DFT results

Calculations on Ag5CsTe3 [P42/mnm] (using the r2SCAN-rVV10 relaxed structure) with HSE yield a calculated band gap of 0.5 eV.

With B3LYP, we obtain for orthorhombic GaLaO3 [Pnma] a bulk modulus of 164 GPa. When it is measured, the bulk modulus is 165 GPa (second-order Birch-Murnaghan fit to published V-P data).